LaAuSb2 (No. 129) by PBEsol -> modulus of rigidity (G) 34 GPa, tensile modulus 88 GPa
RbGdCdSe3 (Cmcm) by an estimate of Ce³⁺'s light (r2SCAN+U ΔSCF and a learned potential's force constants) -> estimated Ce³⁺ Stokes shift 0.11 eV, predicted full width at half maximum of each of the two Ce³⁺ emission sub-bands at 300 K 128 meV
Lu8FeGe3O20 (P1) by HSEsol -> computed energy band gap 2.48 eV
Hg7Cd8OsTe8S8 (No. 1) by r2SCAN+rVV10 -> modulus of rigidity (G) 13 GPa, tensile modulus 35 GPa
MnCu3 (Pm-3m) by r2SCAN -> highest magnetic moment on any atom 3.94 μB, μ_0M_s 0.00 T, magnitude of the spin polarisation of the Fermi-level density of states 0.00 %, energy change from FM to the most stable non-FM ordering -58 meV per magnetic atom
half-Heusler lithium zinc nitride by r2SCANh -> magnetic moment per atom 0.00 μB per atom
Y4C5 (No. 26) by r2SCAN -> elongation of the Wulff shape 1.2, Wulff shape flatness 1.29, fractional area of the dominant set of symmetry-equivalent faces on the Wulff polyhedron 42 %, area-averaged γ of the equilibrium crystal shape (ECS) 1.23 J m-2, formation energy E_f of 5 nm NPs -0.309 eV/atom, sphericity of the equilibrium crystal shape 0.90
MgCd4Se5 (No. 82), point defect N_i by the study of a defect (r2SCAN+rVV10, against HSE06's band edges) -> defect formation enthalpy at mid-gap EF under the growth conditions most favourable to the defect 4.25 eV, energy to form the interstitial from its elemental reservoir at a mid-gap Fermi level 3.22 eV
Sr6Cu3N5 (No. 105) by r2SCAN -> formation energy -0.62 eV/atom
HfTaAlC(20-21) slab (No. 187) by LDA -> surface energy σ 2.47 J m-2
Mg2RhZn3 (No. 166) by r2SCAN+rVV10 -> K0 105 GPa
full-Heusler Co2FeAl by r2SCAN -> highest magnetic moment on any atom 2.93 μB, μ_0M_s 1.29 T, magnitude of the spin polarisation of the Fermi-level density of states 66 %, energy change from FM to the most stable non-FM ordering 176 meV per magnetic atom [observed: saturation magnetisation = 1.23 T (bulk); CoFe0.5Al0.5 (Pm-3m): ordered moment = 2.68 μB (film, 10 nm, for Fe, 300 K, XMCD sum rules)]
Cu2ZnSnTeSe3(20-1) slab (No. 8) by r2SCAN -> surface energy σ 0.40 J m-2
HfSn2F8 (No. 12) by the RPA on parting layers (on PBEsol's orbitals, with r2SCAN+rVV10's spacing and relaxation) -> RPA interlayer binding energy 9.0 meV/Å^2
AlSiS (No. 166) by r2SCAN+D4 -> magnetic moment per atom 0.00 μB per atom
silver antimony telluride (AgSbTe2) (No. 166) by r2SCAN -> V/N 28.4 A^3/atom [observed: AgSbTe2 (P4/mmm): volume = 27.91 Å³/atom (293 K, diffraction)]
TiMn2GaC2 (P63/mmc), (0001) surface by RPBE -> Ead of H using RPBE -0.55 eV, Ead of N using RPBE -0.19 eV, ΔE_H* − ΔE_N* (RPBE) -0.37 eV
Sc2AsSe (No. 194) by r2SCAN+rVV10 -> computed energy band gap 0.00 eV
Ta2Cr2C3(0001) slab (No. 166) by r2SCAN -> r²SCAN adsorption energy E_ads of molecularly adsorbed H2O -0.36 eV
SrIn3 (No. 194) by PBEsol -> formation energy -0.37 eV/atom
Rh2ZrGa(213) slab (No. 139) by r2SCAN -> work function φ 4.21 eV
Cu2BeGeSe4 (I-42m) by r2SCAN+rVV10 -> K0 75 GPa
AgSbTeO6 (No. 163) by r2SCAN -> ε∞ (polaron model input) 4.05, ε_static (polaron model input) 8.8, mean LO-phonon energy ELO 48 meV
Tl2MgSiTe4 (No. 121) by r2SCAN -> magnetic moment per atom 0.00 μB per atom